Task: estimate the PBEsol result for KAg2PS4 in I-42m (+2% biaxial strain in the (100) plane).
Answer: c 8.444 Å, mass density 3.858 g/cm3, average nearest-neighbor distance 2.308 Å, d_min(Ag–first shell) 2.515 Å, largest Ag–ligand distance in the first coordination shell 2.593 Å and strain perpendicular to the (100) plane -2.165 %
When unstrained KAg2PS4 (I-42m) is measured, a = 6.598, c = 8.155 Å (single crystal, 293 K, single-crystal X-ray diffraction).

Task: estimate the PBEsol result for hcp Cd in P63/mmc (-3% biaxial strain in the (10-10) plane).
Answer: c 5.466 Å, mass density 8.882 g/cm3, average nearest-neighbor distance 2.853 Å, d_min(Cd–first shell) 2.853 Å, largest Cd–ligand distance in the first coordination shell 3.533 Å and strain perpendicular to the (10-10) plane 5.851 %
Experimentally, unstrained Cd (hcp, P63/mmc) has a density of 8642 kg/m³ (299 K). Experimentally, unstrained Cd (hexagonal, P63/mmc) has a = 2.98, c = 5.62 Å.

Q: What does rVV10 give for hexagonal BN in P6_3/mmc ((0001) in-plane biaxial strain of -1%) (remark: doubtful)?
A: The c is 6.679 Å.
Measurements on unstrained BN (P63/mmc) find a = 2.504, c = 6.66 Å.

Q: What does PBEsol give for alpha-BeSO4 (uniaxial strain ∥ [110]: -2%)?
A: The c is 6.969 Å, the mass density is 2.494 g/cm3, the average nearest-neighbor distance is 1.500 Å, the d_min(O–first shell) is 1.476 Å, the largest O–ligand distance in the first coordination shell is 1.621 Å and the average strain perpendicular to the loading direction is 0.164 %.
Experimentally, unstrained BeSO4 (tetragonal, I-4) has a = 4.493, c = 6.894 Å and a density of 2.443 g/cm³.

Q: What does PBEsol give for orthorhombic PbCaTi2O6 in Pmm2 (remark: doubtful)?
A: The c is 4.425 Å.

Task: estimate the PBEsol result for trigonal LaY2LuO6 in P3m1 (remark: doubtful).
Answer: c 11.61 Å and average distance from the Lu site to its 4 nearest neighbors 2.196 Å

Task: estimate the PBEsol result for tetragonal WTeO6 in P4/mmm (remark: doubtful).
Answer: c 3.795 Å

Q: What does PBE give for rhombohedral HgSn3S4 in R-3m (remark: doubtful)?
A: The c is 39.53 Å.

Q: What does r²SCAN give for α-Cr2O3 ((10-10) in-plane biaxial strain of -2%)?
A: The c is 13.39 Å, the mass density is 5.324 g/cm3, the average nearest-neighbor distance is 1.945 Å, the d_min(O–first shell) is 1.942 Å, the largest O–ligand distance in the first coordination shell is 2.014 Å and the strain perpendicular to the (10-10) plane is 1.966 %.
As measured, unstrained Cr2O3 (R-3c) has a = 4.959, c = 13.593 Å (powder XRD). As measured, unstrained Cr2O3 (hexagonal, R-3c) has a density of 5.2 g/cm³ (listed as specific gravity).

Task: estimate the PBEsol result for trigonal ordered CuIn0.5Al0.5O2 in P-3m1 ((10-10) in-plane biaxial strain of -2%).
Answer: c 11.28 Å, mass density 6.002 g/cm3, average nearest-neighbor distance 1.862 Å, d_min(Al–first shell) 1.953 Å, largest Al–ligand distance in the first coordination shell 2.027 Å and strain perpendicular to the (10-10) plane 2.183 %

Task: estimate the r²SCAN result for Sr2TiNbO6 in P4/mmm (+0.8% biaxial strain in the (100) plane).
Answer: c 4.021 Å, mass density 5.374 g/cm3, average nearest-neighbor distance 2.152 Å, d_min(Ti–first shell) 1.983 Å, largest Ti–ligand distance in the first coordination shell 2.011 Å and strain perpendicular to the (100) plane -0.576 %

Task: estimate the PBE+D3(BJ) result for trigonal Se ((10-10) in-plane biaxial strain of -3.6%).
Answer: c 4.947 Å, mass density 5.471 g/cm3, average nearest-neighbor distance 2.425 Å, d_min(Se–first shell) 2.418 Å, largest Se–ligand distance in the first coordination shell 2.439 Å and strain perpendicular to the (10-10) plane 5.831 %
Experimentally, unstrained Se (P3121) has a = 4.366, c = 4.954 Å (powder, X-ray diffraction reference card). Experimentally, unstrained Se (α, blue, hexagonal, P3121) has a density of 4.79 g/cm³ (293 K).

Task: estimate the PBE result for Pb4Al2TaNbO12 in I4/mmm (remark: doubtful).
Answer: c 15.80 Å

Q: What does PBE give for ScInGaAlS6 in R3 (-1.5% biaxial strain in the (11-20) plane)?
A: The c is 16.86 Å, the mass density is 3.771 g/cm3, the average nearest-neighbor distance is 2.450 Å, the d_min(Ga–first shell) is 2.425 Å, the largest Ga–ligand distance in the first coordination shell is 2.585 Å and the strain perpendicular to the (11-20) plane is 1.447 %.

Q: What does PBEsol give for CoTa2O6 in P42/mnm (+1.5% uniaxial strain along [100])?
A: The c is 8.975 Å, the mass density is 8.411 g/cm3, the average nearest-neighbor distance is 1.991 Å, the d_min(O–first shell) is 1.972 Å, the largest O–ligand distance in the first coordination shell is 2.080 Å and the average strain perpendicular to the loading direction is -0.582 %.
Experiment gives unstrained CoTa2O6 (trirutile, P42/mnm) a = 4.737, c = 9.176 Å (300 K, powder XRD Rietveld refinement).

Q: What does PBEsol give for trigonal Rb4GaVF12 in P-3m1 (uniaxial strain ∥ [0001]: -1.5%) (remark: doubtful)?
A: The c is 10.03 Å.

Task: estimate the PBE result for tetragonal Na2TaBiO6 in P4/mmm (uniaxial strain ∥ [100]: -1%).
Answer: c 8.178 Å, mass density 6.544 g/cm3, average nearest-neighbor distance 2.161 Å, d_min(Bi–first shell) 2.020 Å, largest Bi–ligand distance in the first coordination shell 2.130 Å and average strain perpendicular to the loading direction 0.082 %

Task: estimate the PBE result for hexagonal CsBa2AsCl2 in P-6m2 (uniaxial strain ∥ [11-20]: +1.5%).
Answer: c 12.61 Å, mass density 3.837 g/cm3, average nearest-neighbor distance 3.378 Å, d_min(Cs–first shell) 3.509 Å, largest Cs–ligand distance in the first coordination shell 3.511 Å and average strain perpendicular to the loading direction -0.423 %

Task: estimate the r²SCAN result for rhombohedral ordered Sc0.8In0.2N in R-3m (uniaxial strain ∥ [11-20]: +1.5%).
Answer: c 39.05 Å, mass density 5.125 g/cm3, average nearest-neighbor distance 2.253 Å, d_min(In–first shell) 2.297 Å, largest In–ligand distance in the first coordination shell 2.328 Å and average strain perpendicular to the loading direction -0.288 %

Q: What does PBEsol give for rhombohedral Mn3Fe8Co in R32 (uniaxial strain ∥ [1-100]: -1.5%)?
A: The c is 23.21 Å, the mass density is 9.431 g/cm3, the average nearest-neighbor distance is 2.380 Å, the d_min(Co–first shell) is 2.385 Å, the largest Co–ligand distance in the first coordination shell is 2.435 Å and the average strain perpendicular to the loading direction is 0.369 %.

Q: What does PBEsol give for Hg-1223 (HgBa2Ca2Cu3O8) ((100) in-plane biaxial strain of +1.5%)?
A: The c is 16.20 Å, the mass density is 6.038 g/cm3, the average nearest-neighbor distance is 2.102 Å, the d_min(Ba–first shell) is 2.724 Å, the largest Ba–ligand distance in the first coordination shell is 2.903 Å and the strain perpendicular to the (100) plane is -0.913 %.
In the lab, unstrained HgBa2Ca2Cu3O8 (Hg-1223, P4/mmm) shows a = 3.85, c = 15.95 Å (nominal formula, 6% occupied extra oxygen site).

Q: What does r²SCAN+rVV10 give for SnHfO3 in R-3 (remark: doubtful: two programs disagree under rev-vdW-DF2)?
A: The c is 20.29 Å.

Q: What does PBEsol give for Zn4GeSiO8 in I-4 (+3% uniaxial strain along [100])?
A: The c is 6.471 Å, the mass density is 4.938 g/cm3, the average nearest-neighbor distance is 1.780 Å, the d_min(Ge–first shell) is 1.763 Å, the largest Ge–ligand distance in the first coordination shell is 1.764 Å and the average strain perpendicular to the loading direction is -1.260 %.

Q: What does PBEsol give for hexagonal ordered Ta0.5Nb0.5N in P-6m2 (uniaxial strain ∥ [11-20]: +1.5%)?
A: The c is 11.44 Å, the mass density is 11.68 g/cm3, the average nearest-neighbor distance is 2.207 Å, the d_min(Ta–first shell) is 2.204 Å, the largest Ta–ligand distance in the first coordination shell is 2.228 Å and the average strain perpendicular to the loading direction is -0.334 %.

Task: estimate the PBE result for orthorhombic ordered Ba0.5Ca0.5TiO3 in Pmm2 (remark: doubtful).
Answer: c 4.382 Å

Task: estimate the PBE+D3(BJ) result for hexagonal TaWSe4 in P-6m2 (uniaxial strain ∥ [11-20]: +2%).
Answer: c 12.67 Å, mass density 9.033 g/cm3, average nearest-neighbor distance 2.559 Å, d_min(Se–first shell) 2.543 Å, largest Se–ligand distance in the first coordination shell 2.591 Å and average strain perpendicular to the loading direction -0.370 %
In experiments on unstrained W0.50Ta0.50Se2 (alloy, CdCl2 type, R-3m), the density is 8.999 g/cm³ (powder, X-ray density).

Task: estimate the PBE result for Hf2Zr2N3 in R3m (-1.5% biaxial strain in the (10-10) plane).
Answer: c 31.44 Å, mass density 10.32 g/cm3, average nearest-neighbor distance 2.244 Å, d_min(N–first shell) 2.205 Å, largest N–ligand distance in the first coordination shell 2.324 Å and strain perpendicular to the (10-10) plane 1.116 %

Q: What does PBE give for α-FeSO4 in Cmcm (+2.4% uniaxial strain along [100]) (remark: doubtful)?
A: The c is 6.585 Å and the average strain perpendicular to the loading direction is -1.385 %.

Q: What does PBE give for rhombohedral RuCo2NiSi8 in R3m ((10-10) in-plane biaxial strain of +2%)?
A: The c is 39.44 Å, the mass density is 5.053 g/cm3, the average nearest-neighbor distance is 2.329 Å, the d_min(Si–first shell) is 2.278 Å, the largest Si–ligand distance in the first coordination shell is 2.834 Å and the strain perpendicular to the (10-10) plane is -1.984 %.

Task: estimate the PBEsol result for Ba3In2O6 in I4/mmm (remark: doubtful).
Answer: c 21.62 Å and d_min(Ba–first shell) 2.566 Å
Measurements on it find a = 4.192, c = 21.689 Å (diffraction).

Task: estimate the PBEsol result for tetragonal ordered AgIn0.5Ga0.5Se2 in I-4 ((110) in-plane biaxial strain of +2.4%).
Answer: c 11.80 Å, mass density 5.619 g/cm3, average nearest-neighbor distance 2.517 Å, d_min(Ga–first shell) 2.449 Å, largest Ga–ligand distance in the first coordination shell 2.465 Å and strain perpendicular to the (110) plane -2.330 %

Q: What does PBEsol give for tetragonal Ba3ZrTi2Se9 in P4mm ((100) in-plane biaxial strain of +2.4%)?
A: The c is 15.59 Å, the mass density is 5.451 g/cm3, the average nearest-neighbor distance is 2.680 Å, the d_min(Zr–first shell) is 2.527 Å, the largest Zr–ligand distance in the first coordination shell is 2.909 Å and the strain perpendicular to the (100) plane is -2.634 %.